DFT results

γ-caesium lead triiodide | r²SCAN | cohesive energy 2.65 eV per atom
NaNO2 (Imm2) | HSEsol | theoretical least direct gap 4.65 eV; vs measured: optical gap = 3.14 eV (single crystal, 298 K, approximate, optical absorption edge)
monoclinic SrHI$_{3}$O$_{9}$ (P2$_{1}$/c) | HSEsol | theoretical band gap 4.6 eV
reedmergnerite (NaSi$_{3}$BO$_{8}$) | rev-vdW-DF2 | elastic constant C33 115 GPa | elastic constant C44 56.1 GPa | elastic constant C66 37.0 GPa
BaB6 (Pm-3m) | BEEF-vdW | isotropic shear modulus 131 GPa | isotropic Young's modulus 302 GPa | isotropic Poisson's ratio 0.153 | elastic constant C11 382 GPa | elastic constant C12 26.2 GPa | elastic constant C13 26.2 GPa; vs measured: Young's modulus = 385.4 GPa (293 K)
cubic UO$_{2}$ (uranous oxide) (Fm$\bar{3}$m) | B3LYP | theoretical band gap 2.6 eV; vs measured: band gap = 1.87 eV (approximate value)
layered perovskite lanthanum dititanate (P2$_{1}$) | rVV10 | theoretical band gap 2.8 eV; vs measured: band gap = 3.8 eV (monoclinic perovskite)
monoclinic EuPO$_{4}$ (europium orthophosphate) (P2$_{1}$/c) | HSE06+D3 | formation energy -3.0 eV/atom; vs measured: formation enthalpy = -1870 kJ/mol (powder, 298 K, oxide melt solution calorimetry)